DFT results

hcp Sc
functional: TPSS
mean density of states in a window of roughly ±0.2 eV centred on EF: 2.009 states/eV per atom
avg. Fermi velocity vF: 2.288 10⁵ m/s

NdMn₂Si₂ (I4/mmm), +0.75% uniaxial strain along [110]
functional: MACE-MPA-0 (machine-learned potential)
average volume per atom: 16.8 A^3/atom
expt.: unstrained NdMn2Si2 (I4/mmm): volume 16.98 Å³/atom (diffraction)

Sn₃Ge₆Si (R3m), +1% biaxial strain in the (0001) plane
functional: PW91
mean density of states in a window of roughly ±0.2 eV centred on EF: 0.051 states/eV per atom

Sn₂Si₃C₄Ge (R3m)
functional: rev-vdW-DF2
average volume per atom: 14.7 A^3/atom

Zn₂SSe (P4̄m2)
functional: PBE
remark: without LO-TO splitting
highest optical phonon frequency at Γ: 270 cm⁻¹

α-Zr (P6₃/mmc)
functional: LDA
mean density of states in a window of roughly ±0.2 eV centred on EF: 1.063 states/eV per atom
avg. Fermi velocity vF: 2.788 10⁵ m/s

NaI (I4₁/amd)
functional: PBE+D3(BJ)
E_form: -1.39 eV per atom
expt.: NaI (Fm-3m): formation enthalpy -288 kJ/mol (298 K)

PdBrCl (Cc)
functional: rev-vdW-DF2
lattice parameter a: 12.37 Å
unit-cell edge length b: 3.861 Å
unit cell dimension c: 6.465 Å
density: 4.874 g/cm3
mean distance to the closest neighbouring atom: 2.373 Å
angle between the a and c axes of the conventional cell: 101.9 deg

1T-SnSe2 (P-3m1), +4.5% shear strain between [1-100] and [11-20]
functional: PBE+D3(BJ)
mean distance to the closest neighbouring atom: 2.703 Å
shortest Se–neighbor distance in the first coordination shell: 2.703 Å
d_max from Se to its first coordination shell: 2.761 Å

SrNiSi₂O₆ (C2/c), on the lattice of CaNiSi2O6
functional: PBE
mean distance to the closest neighbouring atom: 1.747 Å
average nearest-neighbor distance at the 8-coordinate Sr site: 2.572 Å

Ti₆InPb (P6̄m2)
functional: LDA
remark: doubtful
mean density of states in a window of roughly ±0.2 eV centred on EF: 0.862 states/eV per atom

Mo₃S₄Te₂, ultrathin sheet, +1.6% uniaxial strain along a shortest lattice vector, other dimensions held
functional: PBE
calculated minimum direct energy gap: 1.526 eV

WSeTe, ultrathin sheet
functional: LDA
remark: doubtful
valence band maximum below the vacuum level: 5.56 eV

HfPt₂SSe₅, ultrathin sheet, +1% uniaxial strain along a shortest lattice vector
functional: HSE06@PBE
remark: doubtful
valence band maximum below the vacuum level: 5.99 eV

T2-Mo₅B₂Si, at 5 GPa
functional: PBEsol
volumetric strain: -1.664 %

In₂SeS (P6̄m2)
functional: PBE+D3(BJ)
K0: 30 GPa

monoclinic CoGe
functional: PBE
mean density of states in a window of roughly ±0.2 eV centred on EF: 0.523 states/eV per atom

PbLaAlO4 (I4mm)
functional: r2SCAN
min. optical phonon freq. at Γ (imag. as negative): 56.14 cm⁻¹

CuFeCoAu (Pmm2), -1.6% biaxial strain in the (001) plane
functional: PBE
average volume per atom: 13.4 A^3/atom

InI, ultrathin sheet
functional: GLLB-SC
directionally averaged hole effective mass (harmonic mean): 0.429 mₑ

Ir2GeSi2 (I4/mmm)
functional: LDA
average volume per atom: 15.7 A^3/atom

Pb3ZrTi2O9 (Pm), -1.5% uniaxial strain along [010], other dimensions held
functional: r2SCAN
remark: doubtful
directionally averaged hole effective mass (harmonic mean): 0.551 mₑ

ZrNbN2 (P-3m1)
functional: PBE
average volume per atom: 11.4 A^3/atom

WAsBr (P6̄m2), at 2 GPa
functional: rev-vdW-DF2
average volume per atom: 19.2 A^3/atom

Al₂PAs (P3m1), +3.6% shear strain between [0001] and [1-100]
functional: GFN1-xTB (tight binding)
E_strain: 2.266 meV per atom
σ_shear: 0.934 GPa

HfTi (Cmmm)
functional: MS2
average volume per atom: 19.2 A^3/atom

Cd₃ZnSSe₃ (Cm), +1% biaxial strain in the (001) plane
functional: PET-OMAD-S (machine-learned potential)
average volume per atom: 25.9 A^3/atom

MnFeNi₂ (Pmmm), on the lattice of MnFePt2
functional: PW91
mean density of states in a window of roughly ±0.4 eV centred on EF: 0.938 states/eV per atom
maximum local spin moment: 4.005 μB

Al₃P₂As (Imm2)
functional: r2SCAN
E_form: -0.71 eV per atom

PtCoSi₄ (R3̄m)
functional: PBEsol
mean density of states in a window of roughly ±0.2 eV centred on EF: 0.185 states/eV per atom

stumpflite (PtSb), +2% biaxial strain in the (11-20) plane, other dimensions held
functional: PBE
remark: doubtful
E_strain: 14.23 meV per atom

MgZn₃Se₂Te₂ (P3m1), +1.6% biaxial strain in the (0001) plane
functional: PBEsol
directionally averaged hole effective mass (harmonic mean): 0.308 mₑ
E_strain: 3.823 meV per atom
⟨σ∥⟩ (tension positive): 1.512 GPa